Relaxed structures from a DFT study of interstitial Ru in MgAl2O4 (Fd-3m)

They can include metastable forms and reference structures, such as a clean host or a free molecule. Learned potentials proposed many of the starting structures, and made any amorphous part.

A periodic cell (Al24Mg12O48Ru, charge +5, net moment 3 μB), relaxed in DD-RSH-CAM with forces of up to 0.14 eV/Å left:
85
Lattice="-8.0847 -4.0424 4.0424 -4.0424 4.0424 8.0847 -4.0424 8.0847 -4.0424" pbc="T T T"
Al -3.968 6.013 -2.044
Al -5.966 8.029 -2.046
O -5.833 6.171 -1.869
O -9.865 3.897 -0.164
Al -2.013 1.941 -0.054
O -4.06 6.108 -0.111
O -5.86 7.96 -0.102
O -7.926 5.937 -0.028
Al -5.929 6.021 0.015
O -3.947 1.834 0.104
Al -8.005 3.987 0.053
O -6.136 4.134 0.122
Mg -11.068 4.96 0.941
Mg -7.018 0.96 0.976
Mg -7.017 9.061 1.016
O -2.215 1.751 1.827
O -3.916 -0.117 1.899
O -10.145 1.855 1.876
O -7.932 4.169 1.9
O -6.128 5.935 1.88
Al -7.967 6.05 1.925
Al -4.066 1.951 2.003
Al -6.009 3.997 2.022
Al -10.033 8.124 1.997
O -8.136 -0.184 2.09
O -4.106 3.858 2.147
O -9.917 6.135 2.107
O -8.178 7.926 2.15
O -5.94 2.062 2.155
O -12.153 3.926 2.164
Mg -9.002 2.935 2.978
Mg -4.97 7.017 3.022
Mg -5.239 -0.907 3.132
O -8.148 -1.949 3.926
O -9.941 -0.195 3.938
Al -8.098 -0.054 3.924
O -4.131 2.059 3.918
O -5.934 3.877 3.917
O -8.129 6.142 3.934
O -10.014 7.944 3.948
Al -12.114 3.885 4.031
Al -4.054 3.965 4.031
Ru -9.994 5.995 4.026
Al -7.945 8.14 4.037
Al -6.057 2.006 4.051
O -10.168 4.111 4.124
O -11.946 6.165 4.14
O -6.092 8.165 4.115
O -7.885 9.98 4.133
O -7.988 1.81 4.197
Al -11.841 8.22 4.153
O -6.27 0.095 4.252
Mg -11.056 0.931 5.059
Mg -6.992 4.958 5.107
O -11.929 4.144 5.889
O -3.848 4.093 5.912
O -10.141 5.891 5.934
O -7.9 8.154 5.9
O -6.156 1.883 5.952
Al -8.045 1.991 6.044
O -12.106 7.996 5.964
Mg -11.715 9.951 5.965
Al -10.054 3.925 6.125
Al -12.106 5.999 6.099
Al -14.13 8.019 6.063
O -9.933 2.062 6.199
O -8.168 3.843 6.199
O -5.896 6.125 6.159
O -13.941 6.15 6.157
O -7.901 0.064 6.32
Mg -9.293 -1.201 6.865
Mg -5.013 2.985 7.074
Mg -9.025 7.103 7.081
O -12.135 6.175 7.922
O -9.931 3.833 7.977
O -8.107 1.932 8.06
Al -10.095 1.963 8.082
Al -8.035 4.031 8.073
Al -14.071 6.031 8.077
O -9.958 0.043 8.191
O -11.933 1.806 8.187
O -6.156 4.09 8.171
O -10.082 1.843 9.99
Al -12.094 1.951 10.088
Al -14.094 3.986 10.07

A periodic cell (Al24Mg12O48Ru, charge +4, net moment 2 μB), relaxed in DD-RSH-CAM:
85
Lattice="-8.0847 -4.0424 4.0424 -4.0424 4.0424 8.0847 -4.0424 8.0847 -4.0424" pbc="T T T"
Al -3.965 6.01 -2.046
Al -5.958 8.028 -2.044
O -5.834 6.168 -1.879
O -9.867 3.909 -0.16
Al -2.01 1.943 -0.053
O -4.068 6.105 -0.117
O -5.851 7.956 -0.112
O -7.916 5.925 -0.037
Al -5.931 6.022 0.01
O -3.947 1.836 0.102
Al -8.008 3.993 0.069
O -6.136 4.124 0.119
Mg -7.023 0.96 0.962
Mg -11.053 4.983 0.962
Mg -7 9.063 1.007
O -2.211 1.755 1.828
O -3.916 -0.122 1.893
O -10.139 1.861 1.884
O -7.925 4.163 1.909
O -6.116 5.927 1.869
Al -4.065 1.954 2
Al -6.008 3.998 2.018
Al -7.959 6.057 1.981
Al -10.008 8.116 2
O -8.137 -0.181 2.09
O -5.938 2.058 2.148
O -4.107 3.856 2.14
O -9.896 6.157 2.096
O -8.155 7.947 2.12
O -12.151 3.92 2.151
Mg -9.026 2.96 3.011
Mg -4.984 7.019 3.024
Mg -5.226 -0.922 3.149
O -8.148 -1.947 3.926
O -9.938 -0.193 3.939
Al -8.094 -0.052 3.92
O -4.128 2.054 3.911
O -5.925 3.873 3.916
O -8.049 6.175 3.896
O -9.964 7.997 3.931
Al -12.08 3.898 4.035
Al -4.037 3.968 4.033
Ru -10.004 6.015 4.027
Al -7.951 8.105 4.033
Al -6.056 2.006 4.051
Al -11.763 8.198 4.149
O -6.083 8.178 4.123
O -7.881 9.974 4.138
O -6.27 0.097 4.248
O -7.987 1.807 4.198
O -10.193 4.044 4.167
O -12.003 6.15 4.157
Mg -11.06 0.938 5.053
Mg -7.011 4.979 5.074
O -6.155 1.882 5.944
O -11.957 4.136 5.912
O -3.864 4.097 5.927
O -10.162 5.884 5.944
O -12.12 8.001 5.945
O -7.895 8.155 5.912
Mg -11.717 9.943 5.953
Al -8.046 1.981 6.051
Al -10.064 3.925 6.09
Al -12.109 5.992 6.085
Al -14.135 8.022 6.06
O -9.932 2.049 6.206
O -8.16 3.838 6.198
O -5.902 6.125 6.163
O -13.952 6.157 6.167
O -7.9 0.055 6.328
Mg -9.303 -1.202 6.907
Mg -5.015 2.973 7.08
Mg -9.042 7.09 7.062
O -12.143 6.186 7.92
O -9.928 3.828 7.969
O -8.115 1.91 8.058
Al -10.104 1.956 8.08
Al -8.042 4.034 8.065
Al -14.076 6.035 8.079
O -10.052 0.042 8.19
O -11.951 1.818 8.193
O -6.158 4.09 8.171
O -10.094 1.847 9.992
Al -12.102 1.95 10.089
Al -14.097 3.992 10.067

A periodic cell (Al24Mg12O48Ru, charge +3, net moment 1 μB), relaxed in DD-RSH-CAM with forces of up to 0.13 eV/Å left:
85
Lattice="-8.0847 -4.0424 4.0424 -4.0424 4.0424 8.0847 -4.0424 8.0847 -4.0424" pbc="T T T"
Al -4.033 6.084 -2.032
O -6.042 6.208 -1.903
O -9.969 3.955 -0.081
O -4.177 6.221 -0.128
O -6.094 7.999 -0.117
Al -2.042 2.036 -0.012
Al -8.085 4.008 0.037
Al -6.017 6.041 0.002
O -3.97 1.897 0.109
O -6.194 4.209 0.128
O -7.971 6.109 0.122
Mg -7.063 0.993 1.039
Mg -11.109 5.099 0.991
Mg -6.315 8.536 1.78
O -10.215 1.901 1.897
O -2.171 1.915 1.879
O -7.968 4.201 1.906
O -6.185 6.061 1.906
Al -1.991 0.05 1.953
O -3.942 0.127 1.978
Al -4.08 2.088 1.967
Al -6.066 4.053 2.039
O -8.225 -0.115 2.133
Al -10.105 0.006 2.056
O -5.985 2.176 2.124
O -12.265 3.955 2.148
O -4.177 3.952 2.149
Al -8.112 6.037 2.082
O -8.199 7.973 2.057
O -9.987 6.174 2.155
Mg -4.475 -1.762 2.27
Mg -9.095 3.032 3.028
Mg -4.958 6.951 3.151
O -8.226 -1.893 3.935
O -10.02 -0.105 3.932
O -4.216 2.053 3.875
O -5.956 3.935 3.94
O -8.18 6.191 3.939
O -9.928 7.939 3.892
Al -8.121 -0.014 4.033
Ru -4.112 0.075 4.039
Al -6.143 2.078 4.044
Al -12.074 4.074 4.02
Al -10.094 6.046 4.043
O -6.195 8.237 3.99
O -7.992 1.883 4.149
Al -4.04 4.006 4.08
Al -8.079 8.093 4.087
O -6.094 0.154 4.215
O -10.225 4.144 4.188
O -11.999 5.969 4.168
O -7.986 10.002 4.176
Mg -10.98 9.019 4.94
Mg -11.125 1.019 5.054
Mg -7.079 5.046 5.082
O -12.177 4.173 5.928
O -7.968 8.213 5.948
O -7.993 0.105 5.957
O -6.24 1.912 5.988
O -3.958 4.124 5.966
O -10.237 5.949 5.957
Al -6.129 0.002 6.092
Al -8.114 2.007 6.052
Al -10.109 4.037 6.083
Al -12.093 6.127 6.078
O -10.004 2.127 6.202
O -8.217 3.898 6.185
O -5.97 6.2 6.17
O -13.961 6.261 6.222
O -12.218 8.15 6.212
Mg -9.141 -1.042 7.081
Mg -5.071 3.016 7.068
Mg -9.112 7.088 7.084
O -10.025 3.918 7.956
Al -8.115 4.067 8.035
O -12.201 6.211 7.977
Al -10.154 1.982 8.083
O -8.234 2.15 8.14
Al -14.133 6.129 8.122
O -10.244 0.077 8.203
O -12.004 1.841 8.247
O -6.221 4.158 8.188
O -10.281 1.861 9.982
Al -10.173 -0.016 10.106
Al -12.136 2.009 10.138

A periodic cell (Al24Mg12O48Ru, charge +2), relaxed in DD-RSH-CAM with forces of up to 0.28 eV/Å left:
85
Lattice="-8.0847 -4.0424 4.0424 -4.0424 4.0424 8.0847 -4.0424 8.0847 -4.0424" pbc="T T T"
Al -4.023 6.087 -2.027
O -5.912 6.187 -1.958
Al -6.021 8.106 -2.026
O -5.919 7.941 -0.165
O -9.956 3.981 -0.123
O -4.132 6.189 -0.134
Al -2.053 2.055 0.011
Al -8.066 4.037 -0.019
Al -5.999 6.052 -0.023
O -3.973 1.91 0.121
O -6.185 4.185 0.088
O -7.954 6.063 0.094
Ru -7.944 8.181 0.083
Mg -7.075 1.016 0.998
Mg -11.094 5.066 1.016
Mg -7.689 9.911 1.811
O -10.221 1.932 1.883
O -2.159 1.929 1.9
O -7.973 4.175 1.878
O -6.181 5.95 1.884
Al -10.102 0.014 2.011
O -3.949 0.122 2.01
Al -4.055 2.069 1.982
Al -6.071 4.06 2
Al -8.068 6.041 2.05
O -8.188 -0.12 2.139
O -5.957 2.147 2.129
O -12.226 3.937 2.103
O -4.172 3.936 2.121
O -9.965 6.192 2.131
O -8.183 7.997 2.136
Al -10.138 8.061 2.063
Mg -5.254 -1.198 2.845
Mg -9.089 3.04 3.024
Mg -5.085 7.11 2.99
O -8.198 -1.919 3.91
O -10.001 -0.106 3.917
O -4.174 2.142 3.932
O -5.965 3.928 3.911
O -8.181 6.191 3.922
O -9.965 7.972 3.925
Al -8.114 -0.012 4.035
Al -6.109 2.064 4.01
Al -12.115 4.064 4.048
Al -4.06 4.077 4.001
Al -10.097 6.059 4.048
O -7.947 10.011 4.001
O -10.2 4.161 4.148
O -11.989 5.96 4.149
Al -8.063 8.072 4.076
O -6.07 0.113 4.154
O -7.954 1.888 4.16
O -6.165 8.218 4.167
Mg -11.119 1.022 5.044
Mg -7.083 5.054 5.043
Mg -11.09 9.092 5.039
O -7.951 0.112 5.935
O -3.956 3.976 5.936
O -11.993 4.163 5.945
O -10.205 5.95 5.945
O -7.967 8.235 5.934
O -6.09 1.901 5.951
Al -10.108 4.045 6.049
Al -12.11 6.063 6.049
Al -14.109 8.074 6.04
Al -8.098 2.018 6.069
O -9.99 2.131 6.166
O -8.187 3.914 6.177
O -13.975 6.22 6.209
O -5.966 6.165 6.188
O -12.224 8.015 6.17
Mg -9.109 -1.034 7.086
Mg -9.103 7.094 7.054
Mg -5.221 3.144 7.203
Al -10.147 1.992 8.028
O -8.202 2.136 7.98
O -9.999 3.901 7.986
O -12.209 6.197 7.97
Al -8.13 4.051 8.069
Al -14.078 6.092 8.106
O -10.246 0.101 8.166
O -12.077 1.89 8.184
O -6.266 4.212 8.255
O -10.346 1.812 9.909
Al -12.193 2.009 10.078

A periodic cell (Al24Mg12O48Ru, charge +1, net moment 1 μB), relaxed in DD-RSH-CAM with forces of up to 0.12 eV/Å left:
85
Lattice="-8.0847 -4.0424 4.0424 -4.0424 4.0424 8.0847 -4.0424 8.0847 -4.0424" pbc="T T T"
Al -4.125 6.092 -2.004
O -6.014 6.208 -1.889
O -4.2 6.241 -0.114
O -6.011 8.011 -0.083
Al -2.102 2.064 -0.022
O -10.014 3.959 -0.014
Al -8.047 4.098 0.015
Al -6.085 6.111 0.018
O -3.985 1.918 0.118
O -6.149 4.21 0.109
O -7.984 5.975 0.154
Mg -6.958 0.918 0.877
Mg -11.352 5.209 0.906
Mg -7.104 9.12 1.06
O -3.977 0.138 1.901
O -10.264 1.882 1.927
O -2.177 1.942 1.892
O -7.818 4.19 1.905
O -6.159 6.004 1.926
Al -2.094 0.033 2.036
Al -4.065 2.034 2.021
Al -6.001 4.111 2.028
O -8.221 0.062 2.13
O -4.16 3.933 2.136
O -12.382 3.994 2.127
Al -8.06 6.095 2.062
Al -10.129 8.085 2.054
O -6.066 2.135 2.156
Ru -10.017 3.954 2.239
O -10.02 6.149 2.177
O -8.23 7.981 2.168
Mg -8.312 2.312 2.425
Mg -5.057 -1.001 3.056
Mg -5.08 7.104 3.077
O -8.286 -1.814 3.84
O -10.041 -0.09 3.917
O -4.171 2.136 3.928
O -5.927 3.931 3.949
O -8.233 6.199 3.954
O -10.028 7.976 3.957
Al -8.11 0.02 4.08
Al -6.035 2.009 4.11
Al -12.206 4.096 4.098
Al -4.054 4.052 4.066
Al -10.149 6.097 4.122
Al -8.128 8.1 4.067
O -6.182 0.088 4.195
O -7.93 1.875 4.208
O -12.078 5.999 4.213
O -6.225 8.225 4.17
O -8.013 10.023 4.184
O -10.332 4.227 4.26
Mg -11.135 1.066 5.022
Mg -7.116 5.033 5.025
Mg -11.148 9.095 5.081
O -7.99 0.083 5.965
O -6.179 1.897 5.984
O -12.062 4.201 6.028
O -3.947 4.18 5.986
O -10.268 5.98 6.022
O -8.024 8.23 5.958
Al -8.102 2.022 6.07
Al -10.117 4.023 6.056
Al -12.156 6.084 6.107
O -5.986 6.219 6.135
Al -6.135 8.088 6.069
O -10.002 2.112 6.186
O -8.203 3.92 6.177
O -14.059 6.212 6.244
O -12.274 7.987 6.242
Mg -9.147 -0.997 7.096
Mg -5.093 3.051 7.095
Mg -9.114 7.107 7.082
O -9.958 3.873 7.932
O -8.201 2.118 7.975
Al -10.101 1.999 8.08
Al -8.083 4.033 8.064
Al -14.209 6.065 8.099
O -12.262 6.213 8.124
O -10.247 0.119 8.239
O -12.021 1.932 8.215
O -6.212 4.201 8.187
O -10.25 1.934 10.016
Al -10.134 0.03 10.144
Al -12.167 2.051 10.074

A periodic cell (Al24Mg12O48Ru), relaxed in DD-RSH-CAM with forces of up to 0.14 eV/Å left:
85
Lattice="-8.0847 -4.0424 4.0424 -4.0424 4.0424 8.0847 -4.0424 8.0847 -4.0424" pbc="T T T"
Al -4.05 6.083 -2.034
Al -6.034 8.097 -2.034
O -5.918 6.18 -1.929
O -4.141 6.167 -0.16
O -5.93 7.976 -0.152
O -10.034 3.957 -0.117
Al -2.008 2.004 -0.025
Al -8.118 4.062 0.008
Al -6.05 6.073 -0.048
O -3.888 1.855 0.127
O -6.22 4.185 0.096
O -7.97 5.972 0.071
Mg -7.078 1.021 0.923
Mg -7.026 9.136 0.944
Mg -11.145 5.077 0.957
O -6.093 5.946 1.772
O -3.89 0.088 1.902
O -2.114 1.9 1.879
O -7.989 4.207 1.899
O -10.29 1.898 1.962
Al -4.024 2.004 1.99
O -5.941 2.146 2.048
Al -6.051 4.066 1.964
Al -7.999 6.1 1.951
O -9.997 6.275 1.995
O -8.182 8.038 2.032
O -8.202 -0.108 2.094
O -4.125 3.914 2.074
O -12.198 3.958 2.152
Mg -5.058 -1.012 2.983
Mg -9.134 3.102 3.052
Mg -5.165 7.02 3.07
O -7.612 6.281 3.696
Al -10.506 6.481 3.67
O -10.086 8.229 3.671
O -5.906 3.905 3.83
O -8.198 -1.883 3.902
O -10.02 -0.124 3.889
Al -6.08 2.045 3.929
O -4.139 2.129 3.862
Al -8.011 8.098 3.931
Al -8.109 0.028 3.972
O -6.185 0.161 4.043
Al -4.032 4.027 4.002
O -7.996 1.929 4.1
Al -12.129 4.038 4.078
O -12.126 6.005 4.144
O -6.131 8.295 4.166
O -7.979 9.991 4.167
O -10.205 4.186 4.313
Mg -11.109 1.028 5.022
Mg -6.878 4.932 5.068
Ru -9.028 5.949 5.118
Mg -11.108 9.093 5.079
O -6.166 1.979 5.81
O -7.976 0.127 5.869
Al -6.006 0.142 5.878
O -3.952 4.133 5.926
O -8.039 8.015 5.851
Al -8.083 2.016 6.042
O -12.124 4.113 5.955
Al -6.071 8.06 6.032
Al -14.169 8.066 6.072
O -10.002 2.098 6.2
O -8.125 3.842 6.249
Al -10.213 3.967 6.207
Al -12.183 6.035 6.189
O -14.059 6.188 6.198
O -5.907 6.16 6.171
O -12.249 7.95 6.192
O -10.437 5.779 6.582
Mg -9.18 -0.939 6.994
Mg -5.059 2.993 7.051
Mg -9.116 7.064 7.275
O -8.191 2.064 7.981
Al -10.092 1.967 8.112
O -9.975 3.798 8.067
Al -8.055 3.977 8.099
Al -14.177 6.102 8.133
O -12.359 6.232 8.083
O -10.237 0.093 8.2
O -12.028 1.88 8.186
O -6.13 4.132 8.203
O -10.23 1.862 10.003
Al -12.119 2.017 10.086

A periodic cell (Al24Mg12O48Ru, charge -1, net moment 1 μB), relaxed in DD-RSH-CAM with forces of up to 0.25 eV/Å left:
85
Lattice="-8.0847 -4.0424 4.0424 -4.0424 4.0424 8.0847 -4.0424 8.0847 -4.0424" pbc="T T T"
Al -4.011 6.06 -2.066
O -5.909 6.175 -1.977
O -4.103 6.166 -0.167
O -5.861 7.938 -0.201
Al -2.039 1.95 -0.073
O -9.966 3.963 -0.102
Al -6.038 6.088 -0.082
Al -8.062 4.08 -0.022
O -6.139 4.221 0.017
O -3.916 1.876 0.068
O -7.943 5.959 0.107
Mg -7.11 0.994 0.961
Mg -11.101 5.128 0.972
Mg -6.726 8.985 1.119
O -3.892 0.092 1.844
O -2.069 1.828 1.762
O -6.088 5.97 1.82
Al -1.971 -0.027 1.919
O -10.197 1.912 1.888
O -6.013 2.303 1.864
O -7.934 4.185 1.888
Al -5.962 4.155 1.867
Al -3.969 1.979 2.04
Al -8.042 6.07 2.033
O -12.175 3.919 2.082
O -4.101 3.924 2.099
O -8.18 -0.115 2.164
O -7.912 7.859 2.248
O -9.978 6.098 2.253
Mg -9.166 3.099 2.972
Mg -5.038 7.045 3.045
Mg -5.058 -0.931 3.098
Al -6.429 2.345 3.603
O -3.409 2.271 3.824
O -5.957 4.065 3.79
O -8.287 -1.992 3.878
O -10.023 -0.142 3.885
Al -12.094 4.03 4.001
Al -3.945 4.024 4.039
O -8.171 6.124 3.981
O -9.985 7.872 3.996
Al -8.028 8.047 4.043
Al -8.169 -0.102 4.093
O -8.076 1.909 4.128
Al -10.063 6.013 4.104
O -7.927 9.964 4.135
O -10.225 4.136 4.188
O -12.027 5.935 4.172
O -6.091 8.209 4.185
O -6.424 -0.373 4.42
Ru -4.944 1.137 4.617
Mg -11.079 1.011 5.022
Mg -11.112 9.118 4.997
Mg -7.064 5.028 5.074
O -12.043 4.159 5.948
O -3.918 4.152 5.929
O -7.94 8.19 5.93
O -8.238 0.041 6.024
O -10.214 5.921 5.978
Al -8.167 1.962 6.134
Al -10.126 4.019 6.082
Al -12.095 6.093 6.074
O -5.948 6.176 6.127
Al -6.394 -0.16 6.234
O -10.037 2.151 6.191
O -8.212 3.888 6.162
O -13.956 6.233 6.225
O -12.2 8.005 6.178
O -6.399 1.677 6.32
Mg -5.041 2.896 6.96
Mg -9.067 7.069 7.057
Mg -9.342 -1.135 7.182
O -8.275 2.163 8.026
O -10.013 3.945 7.961
O -12.214 6.218 7.972
Al -10.115 2.064 8.142
Al -8.075 4.023 8.063
O -6.173 4.08 8.098
Al -14.116 6.084 8.088
O -12 1.912 8.212
O -10.14 0.241 8.265
Al -10.074 0.054 10.128
Al -12.126 2.006 10.108
O -10.236 1.956 10.053
Al -14.123 4.038 10.094

A periodic cell (Al24Mg12O48Ru, charge -2), relaxed in DD-RSH-CAM with forces of up to 0.11 eV/Å left:
85
Lattice="-8.0847 -4.0424 4.0424 -4.0424 4.0424 8.0847 -4.0424 8.0847 -4.0424" pbc="T T T"
Al -4.027 6.046 -2.023
Al -5.945 8.116 -2.045
O -5.915 6.193 -1.889
Ru -9.035 5.364 -0.278
O -5.737 8.071 -0.176
O -4.115 6.168 -0.12
Al -1.967 2.055 -0.005
Al -6.114 6.181 -0.024
O -3.845 1.947 0.098
O -7.776 6.954 0.106
O -6.029 4.096 0.16
Al -7.798 3.716 0.319
Mg -7.161 8.847 0.894
Mg -11.066 5.11 1.031
Mg -7.087 1.083 1.057
O -3.753 0.168 1.816
Al -8.281 6.255 1.817
O -10.218 1.892 1.872
O -2.041 1.968 1.905
O -6.244 5.919 1.88
Al -10.092 0.016 2.011
Al -3.923 2.023 2.039
O -7.604 3.382 2.011
O -12.15 3.891 2.079
O -4.127 3.925 2.145
Al -5.962 4.051 2.064
O -8.203 -0.055 2.156
O -5.725 1.843 2.218
O -10.192 6.356 2.287
O -8.315 8.073 2.263
Mg -5.155 -0.511 2.866
Mg -5.095 7.089 2.989
Mg -9.101 2.967 3.05
O -8.195 -1.847 3.928
O -9.982 -0.073 3.935
O -5.903 3.923 3.929
O -8.241 6.173 3.908
O -4.089 2.148 3.97
Al -12.029 4.014 3.999
Al -4.031 4.068 4.04
Al -8.097 0.044 4.105
Al -6.045 2.036 4.087
O -11.968 5.847 4.117
Al -10.123 6.105 4.081
O -10.035 8.032 4.078
Al -8.145 8.072 4.089
O -7.989 1.933 4.24
O -10.159 4.136 4.164
O -6.202 8.168 4.155
O -8.024 9.923 4.193
O -6.245 0.196 4.273
Mg -7.062 5.083 5.012
Mg -11.093 1.034 5.076
Mg -11.229 9.137 5.189
O -12.409 7.749 5.721
O -11.98 4.11 5.936
O -3.955 4.21 5.872
O -8.03 0.2 6.037
O -6.189 1.99 6.009
O -10.221 5.944 5.959
Al -12.202 5.988 5.968
Al -14.2 7.899 5.957
O -7.942 8.175 5.977
Al -8.089 2.077 6.103
Al -10.095 4.076 6.078
O -14.123 5.978 6.094
Al -6.151 0.099 6.201
O -9.991 2.19 6.202
O -8.174 3.985 6.185
O -5.928 6.209 6.161
Mg -4.947 3.057 7.088
Mg -9.043 7.04 7.052
Mg -9.036 -0.99 7.197
O -14.44 7.798 7.763
O -12.279 6.092 7.863
O -8.198 2.206 7.989
O -9.966 4.011 7.979
Al -14.239 6.009 7.999
O -10.284 0.174 8.142
Al -10.117 2.094 8.096
Al -8.014 4.091 8.064
O -12.042 1.966 8.163
O -6.079 4.204 8.165
O -10.253 2.09 9.943
Al -12.104 2.072 10.096

A periodic cell (Al24Mg12O48Ru, net moment 2 μB), relaxed in DD-RSH-CAM with forces of up to 0.11 eV/Å left:
85
Lattice="-8.0847 -4.0424 4.0424 -4.0424 4.0424 8.0847 -4.0424 8.0847 -4.0424" pbc="T T T"
Al -4.046 6.075 -2.03
O -5.954 6.174 -1.954
O -4.191 6.16 -0.161
O -5.987 7.961 -0.166
O -10.034 3.972 -0.138
Al -6.08 6.05 -0.069
Al -2.01 2.037 -0.022
Al -8.12 4.068 -0.001
O -3.902 1.896 0.111
O -6.229 4.161 0.082
O -7.98 5.965 0.072
Mg -7.074 1.044 0.91
Mg -11.165 5.049 0.943
Mg -7.048 9.124 0.959
O -6.095 5.928 1.758
O -3.914 0.1 1.87
O -2.124 1.907 1.872
O -7.973 4.204 1.909
Al -2.021 0.002 1.981
Al -10.085 0.058 2.02
O -10.251 1.979 1.954
Al -4.029 2.012 1.979
Al -6.051 4.048 1.957
Al -7.977 6.092 1.969
O -9.99 6.197 2.012
O -8.175 -0.076 2.115
O -5.936 2.134 2.063
O -4.126 3.916 2.072
O -12.258 3.954 2.125
O -8.188 8.017 2.063
Mg -5.056 -1.005 2.986
Mg -9.113 3.112 3.071
Mg -5.231 7.01 3.093
Al -10.484 6.159 3.689
O -7.523 6.329 3.72
O -5.885 3.883 3.831
O -10.009 7.988 3.802
O -8.188 -1.872 3.908
O -9.982 -0.086 3.918
O -4.131 2.125 3.866
Al -8.082 0.03 4.002
Al -6.052 2.019 3.96
Al -4.02 4.03 3.988
Al -7.981 8.122 3.983
O -6.167 0.143 4.097
O -7.967 1.933 4.132
Al -12.221 3.991 4.065
O -10.375 4.132 4.197
O -12.154 5.974 4.159
O -6.112 8.337 4.19
O -7.976 10.01 4.152
Mg -11.129 1.042 5.012
Mg -11.108 9.06 5.034
Mg -6.742 4.927 5.092
Ru -8.886 5.845 5.157
O -7.952 0.122 5.913
O -6.151 1.939 5.88
O -3.966 4.16 5.915
O -7.954 8.221 5.945
Al -6.016 0.074 5.964
Al -8.075 2.032 6.04
O -12.177 4.103 5.963
O -10.01 2.127 6.174
O -8.119 3.891 6.202
Al -10.31 3.969 6.172
Al -12.216 6.047 6.168
O -14.083 6.203 6.189
O -5.894 6.22 6.185
O -12.262 7.963 6.171
O -10.462 5.779 6.505
Mg -9.172 -0.951 7.005
Mg -5.044 3.015 7.061
Mg -9.102 7.111 7.194
O -8.182 2.087 7.948
O -9.988 3.82 8.024
Al -10.096 1.989 8.093
Al -8.072 4.018 8.066
Al -14.171 6.132 8.135
O -12.352 6.25 8.058
O -10.236 0.115 8.186
O -12.038 1.894 8.181
O -6.15 4.16 8.169
O -10.229 1.884 9.983
Al -10.128 -0.002 10.1
Al -12.109 2.054 10.088

A periodic cell (Al24Mg12O48Ru, net moment 2 μB), relaxed in HSE06 with forces of up to 0.27 eV/Å left:
85
Lattice="-8.0847 -4.0424 4.0424 -4.0424 4.0424 8.0847 -4.0424 8.0847 -4.0424" pbc="T T T"
Al -4.048 6.079 -2.028
O -5.958 6.171 -1.962
O -4.192 6.159 -0.155
O -6 7.963 -0.166
O -10.041 3.979 -0.134
Al -6.087 6.052 -0.075
Al -2.008 2.039 -0.022
Al -8.126 4.071 -0.001
O -3.901 1.894 0.105
O -6.234 4.164 0.074
O -7.989 5.969 0.071
Mg -7.075 1.042 0.907
Mg -11.169 5.052 0.951
Mg -7.049 9.122 0.965
O -6.087 5.933 1.758
O -3.917 0.095 1.874
O -2.118 1.907 1.874
Al -6.049 4.047 1.95
O -7.976 4.2 1.913
Al -2.022 0.001 1.979
Al -10.082 0.064 2.024
O -10.245 1.99 1.962
Al -4.028 2.009 1.978
Al -7.978 6.09 1.973
O -9.984 6.196 1.997
O -8.168 -0.067 2.108
O -5.938 2.129 2.052
O -4.12 3.917 2.063
O -12.256 3.961 2.129
O -8.182 8.014 2.067
Mg -5.056 -1.006 2.984
Mg -9.109 3.125 3.077
Mg -5.224 7.01 3.098
Al -10.487 6.155 3.69
O -7.505 6.308 3.733
O -5.886 3.88 3.823
O -10.015 7.999 3.8
O -8.186 -1.873 3.909
O -9.983 -0.082 3.925
O -4.127 2.119 3.87
Al -8.08 0.031 4
Al -6.052 2.017 3.952
Al -4.019 4.029 3.983
Al -7.988 8.113 3.989
O -6.164 0.139 4.088
O -7.97 1.938 4.126
Al -12.231 3.995 4.072
O -10.378 4.128 4.192
O -12.174 5.974 4.166
O -6.106 8.337 4.189
O -7.986 10.011 4.154
Mg -11.129 1.045 5.01
Mg -11.106 9.051 5.037
Mg -6.736 4.913 5.098
Ru -8.893 5.838 5.156
O -7.951 0.115 5.914
O -6.149 1.944 5.876
O -3.97 4.16 5.915
Al -6.01 0.073 5.959
Al -8.074 2.029 6.037
O -12.184 4.101 5.972
O -7.953 8.223 5.956
O -10.006 2.119 6.168
O -8.119 3.897 6.195
Al -10.309 3.969 6.173
Al -12.221 6.045 6.168
O -14.092 6.2 6.191
O -5.897 6.226 6.182
O -12.263 7.965 6.167
O -10.458 5.793 6.523
Mg -9.166 -0.952 7.002
Mg -5.044 3.014 7.057
Mg -9.093 7.122 7.196
O -8.173 2.083 7.949
O -9.986 3.821 8.033
Al -10.09 1.984 8.092
Al -8.071 4.016 8.067
Al -14.178 6.137 8.138
O -12.352 6.248 8.067
O -10.23 0.107 8.183
O -12.034 1.898 8.173
O -6.147 4.157 8.163
O -10.223 1.887 9.986
Al -10.132 -0.002 10.1
Al -12.107 2.058 10.085
